Computed values

Task: estimate the DFT-HSE06 result for CaMg2N2 (P-3m1).
Answer: theoretical least direct gap 3.28 eV, density 2.97 g/cm³ and energy above competing phases -46 meV/atom
Measurements on it find a band gap of 3.2 eV (trigonal P-3m1, powder, 300 K, diffuse reflectance).

Task: estimate the DFT-HSE06 result for TaO2F (Pnma).
Answer: theoretical least direct gap 4.63 eV
Experimentally, TaO2F (perovskite-type with empty A site, Pm-3m) has a band gap of 4.1 eV (powder, diffuse reflectance).

Task: estimate the DFT-r2SCAN result for ZrMoF6 (I4/mmm).
Answer: theoretical least direct gap 1.89 eV

Q: What does DFT-HSE06 give for FeScF6 (Fm-3m)?
A: The theoretical least direct gap is 5.72 eV and the density is 2.90 g/cm³.